Computed values

Formula & Space group & System & Theory & Remark & Result & measured \\
\hline
ordered Hf$_{0.5}$Ti$_{0.5}$O$_2$ & Pmmm, orthorhombic & -1.2% uniaxial strain parallel to [100] & DFT-r2SCAN & - & lattice constant a 3.061 Å; lattice constant b 6.675 Å; lattice constant c 6.711 Å; density 7.032 g/cm³; mean distance to the nearest neighbour 1.996 Å; shortest distance from Ti to its first shell of neighbours 1.968 Å & unstrained Hf0.5Ti0.5O2 (Pbcn): density = 7.21 g/cm³ \\
Sc4InN5 & Immm & -1.6% biaxial strain in the (010) plane & PET-MAD-S 1.6 (machine-learned potential) & - & energy relative to the unstrained cell 8.097 meV/atom; mean in-plane stress, positive in tension -7.343 GPa & - \\
SiC & P3m1, trigonal & - & DFT-PBEsol & - & calculated smallest direct gap 2.743 eV & SiC (3C, F-43m): smallest direct gap = 6.0 eV (298 K) \\
wurtzite AlN & P6$_3$mc, hexagonal & +2% uniaxial strain parallel to [11-20] & DFT-PBEsol & - & lattice constant a 3.115 Å; lattice constant c 4.962 Å; density 3.224 g/cm³; mean distance to the nearest neighbour 1.894 Å; shortest distance from N to its first shell of neighbours 1.894 Å; longest distance from N to its first shell of neighbours 1.906 Å & unstrained AlN (cph, P63mc): density = 3.27 g/cm³ (from lattice parameter); unstrained AlN (hcp, P63mc): a = 3.11, c = 4.975 Å \\
NbAu$_3$Se$_4$ & P-43m, cubic & - & DFT-r2SCAN & - & formation energy -0.38 eV/atom & - \\
Al$_3$GaMg$_2$O$_8$ & Cm, monoclinic & +1.5% uniaxial strain parallel to [010] & DFT-PBEsol & - & longest distance from Al to its first shell of neighbours 2.046 Å; mean transverse strain -0.548 % & - \\
tetragonal TiCaO$_3$ & I4/mcm, tetragonal & - & DFT-r2SCAN & - & calculated smallest direct gap 2.746 eV & TiCaO3 (orthorhombic perovskite, Pnma): smallest direct gap = 3.5 eV (Gamma-Gamma, approximate) \\
Sn$_5$Ge & F222, orthorhombic & (001) in-plane biaxial strain of -2% & DFT-PBEsol & - & lattice constant a 3.052 Å; lattice constant b 7.898 Å; lattice constant c 24.73 Å; density 7.422 g/cm³; mean distance to the nearest neighbour 2.915 Å; shortest distance from Ge to its first shell of neighbours 2.824 Å & - \\
ordered InP$_{0.5}$As$_{0.5}$ & P-4m2, tetragonal & at 2 GPa & DFT-PBEsol & - & change in volume -2.937 % & - \\
In$_2$Sc$_2$YN$_5$ & R3m, rhombohedral & (0001) in-plane biaxial strain of +2.4%, no out-of-plane cell relaxation & DFT (LDA) & doubtful & energy relative to the unstrained cell 20.05 meV/atom & - \\
AlGa$_2$InSe$_6$ & R3, rhombohedral & -3% uniaxial strain parallel to [0001] & DFT (LDA) & doubtful: the k-mesh, or the interpolation on it, may be too coarse & density of states within about 0.2 eV of the Fermi level 0.012 states/eV per atom & - \\
Al$_2$AgNaS$_4$ & C2/m, monoclinic & at 1 GPa & DFT-PBEsol & - & volume 17.1 Å³/atom & - \\
VInO$_4$ & I4$_1$/a, tetragonal & - & DFT-PBEsol & doubtful & hole mass (harmonic mean over directions) 1.852 m_e & - \\
CoAs$_2$ & Pnnm, orthorhombic & +2% uniaxial strain parallel to [100] & DFT-PBEsol & - & density of states within about 0.2 eV of the Fermi level 0.362 states/eV per atom & - \\
KLaTi2O6 & P4/mmm & P4/mmm order with 33% unlike pairs & HSEsol & - & calculated band gap 3.36 eV & - \\
Tl$_2$Se & P6$_3$/mmc, hexagonal & at 0.5 GPa & GLLB-SC & - & mean electron effective mass 0.13 m_e & - \\
face-centered cubic Nb & - & - & DFT-r2SCAN & - & density 8.278 g/cm³; mean distance to the nearest neighbour 2.976 Å; lattice constant a 4.209 Å; mean distance from the Nb site to its 12 nearest neighbours 2.976 Å & Nb (cubic, Im-3m): density = 8.57 g/cm³ (298 K) \\
CuGaO2 & P63/mmc & on the lattice of CuAlO2 & DFT-PBE & - & mean distance to the nearest neighbour 1.858 Å; mean distance from the Ga site to its 6 nearest neighbours 1.956 Å & - \\
NbTiBa$_2$O$_6$ & Fm-3m, cubic & at 8 GPa & DFT-PBEsol & - & volume 12.6 Å³/atom & - \\
ScBiO$_3$ & R3c, rhombohedral & - & DFT-HSE06 & - & calculated band gap 4.22 eV & - \\
AlFeLa$_2$O$_6$ & Fm-3m, cubic & - & SevenNet-l3i5 (machine-learned potential) & - & lowest optical phonon at the zone centre (negative if imaginary) -185.8 cm⁻¹ & - \\
CdPd$_2$Pt & C2/m, monoclinic & - & rSCAN & - & density of states within about 0.2 eV of the Fermi level 0.785 states/eV per atom; mean Fermi velocity 3.532 10⁵ m/s & - \\
Janus SnSSe & - & - & PET-OMat-S+D3(BJ) (machine-learned potential) & - & volume 24.2 Å³/atom & - \\
ilmenite-type MgSiO$_3$ & - & - & GW (G0W0 from PBEsol) & - & calculated smallest direct gap 9.062 eV & MgSiO3 (enstatite, Pbca): band gap = 8.8 eV (300 K, normal-incidence specular reflectance) \\
NaLiNb2O6 & R3 & - & vdW-DF2 & - & calculated band gap 3.26 eV & - \\
InGaSe2 & P3m1 & +1.5% biaxial strain in the (0001) plane & r2SCAN+D3(BJ) & - & hole mass (harmonic mean over directions) 0.243 m_e; energy relative to the unstrained cell 3.494 meV/atom; mean in-plane stress, positive in tension 1.447 GPa & - \\
GaCuSSe & Cc, monoclinic & (100) in-plane biaxial strain of +1.2% & DFT-PBE & - & energy relative to the unstrained cell 2.426 meV/atom; mean in-plane stress, positive in tension 1.576 GPa & - \\
2H-GaAs & - & - & r2SCAN+D3(BJ) & - & calculated smallest direct gap 1.081 eV & GaAs (cubic, F-43m): band gap = 1.4 eV (298 K) \\
rock-salt CrN & Fm-3m, cubic & - & DFT-PBEsol & not the ground state; without LO-TO splitting & highest zone-center phonon frequency 275 cm-1 & CrN (Fm-3m): highest zone-centre phonon = 403 cm⁻¹ (film, 300 K, far-infrared ellipsometry) \\
SnZn$_5$ & R32, rhombohedral & at 10 GPa & DFT-PBE & - & volume 16.0 Å³/atom & - \\
FeCl$_2$ & C2/m, monoclinic & +0.5% uniaxial strain parallel to [010] & rev-vdW-DF2 & not the ground state & net magnetic moment 0.00 μB/atom & unstrained FeCl2 (R-3m): saturation moment per atom = 1.467 μB (single crystal, in a saturating field, 4.2 K, saturation magnetisation above the metamagnetic transition) \\
ordered HgS$_{0.625}$Se$_{0.375}$ & P3m1, trigonal & -0.8% uniaxial strain parallel to [0001] & DFT-PBEsol & - & mean transverse strain 0.258 % & - \\